{"compound": "SrCaSb", "space_group": "I4/mmm", "method": "HSE06 hybrid DFT", "calculated energy gap [eV]": 0.64}
{"compound": "C24H14N2O2Se2", "space_group": "P2_1/c", "method": "r2SCAN+D3(BJ)", "enthalpy of formation [eV atom⁻¹]": -0.05}
{"compound": "RaO", "space_group": "Fm-3m", "method": "DFT (PBEsol)", "lattice constant a [angstrom]": 5.674, "ρ_calc [g cm⁻³]": 8.801, "nearest-neighbor distance averaged over all atoms [angstrom]": 2.837, "shortest interatomic distance involving Ra [angstrom]": 2.837}
{"compound": "AuBe5-type UNi5", "system": "(111) in-plane biaxial strain of +4.5%, no out-of-plane cell relaxation", "method": "PET-OMat-S (machine-learned potential)", "strain energy per atom [meV/atom]": 62.97, "average in-plane normal stress (+ tensile, − compressive) [GPa]": 15.45}
{"compound": "VCo3", "space_group": "I4/mmm", "method": "PET-OMat-S (machine-learned potential)", "shear modulus (VRH average) [GPa]": 114.3, "polycrystalline Young's modulus (Hill) [GPa]": 287.5, "elastic constant C11 [GPa]": 290.9, "elastic constant C12 [GPa]": 158.4, "elastic constant C13 [GPa]": 149.6, "elastic constant C33 [GPa]": 283.1}
{"compound": "ScTaCoSi2", "space_group": "C2/m", "system": "external pressure of 4 GPa", "method": "r2SCAN meta-GGA", "volume per atom [Å³ per atom]": 14.4}
{"compound": "15R-SiC", "space_group": "R3m", "measured": "SiC (3C, F-43m): smallest direct gap = 6.0 eV (298 K)", "method": "AK13", "calculated smallest valence-to-conduction band gap at the same k-point [eV]": 4.006}
{"compound": "Cd2Ge3O8", "space_group": "C2/m", "method": "HSE06 hybrid DFT", "calculated smallest valence-to-conduction band gap at the same k-point [eV]": 3.679}
{"compound": "TiCuAg", "space_group": "P6/mmm", "method": "DFT-LDA", "electronic density of states near the Fermi level (within about 0.4 eV) [states/eV per atom]": 0.758}
{"compound": "C16H12N2O8PtS4", "space_group": "P-1", "measured": "volume = 11.49 Å³/atom (173 K, diffraction)", "method": "HSE06+D3(BJ)", "remark": "doubtful: the cell isn't fully relaxed", "volume per atom [Å³ per atom]": 11.3}
{"compound": "CS2", "space_group": "P42/mnm", "method": "MGGAC", "remark": "doubtful", "electron effective mass [mₑ]": 1.28}
{"compound": "PbCa3O4", "space_group": "Pm-3m", "method": "SevenNet-l3i5 (machine-learned potential)", "remark": "without LO-TO splitting", "top zone-centre optical mode [cm-1]": 306}
{"compound": "Nb2W2CN2", "space_group": "Imm2", "system": "constrained to the Nb2Cr2CN2 lattice", "method": "r2SCAN meta-GGA", "electronic density of states near the Fermi level (within about 0.2 eV) [states/eV per atom]": 0.317}
{"compound": "Cs5HF4", "space_group": "C2/m", "method": "HSE06 hybrid DFT", "calculated smallest valence-to-conduction band gap at the same k-point [eV]": 4.696}
{"compound": "Sr4PBr5", "space_group": "C2/m", "method": "HSE06 hybrid DFT", "calculated smallest valence-to-conduction band gap at the same k-point [eV]": 2.882}
{"compound": "C4H5N3O2", "space_group": "P1", "system": "under uniaxial strain of +2% in the [010] direction, other dimensions fixed", "method": "HSE06+D3", "remark": "doubtful", "electron effective mass [mₑ]": 2.76}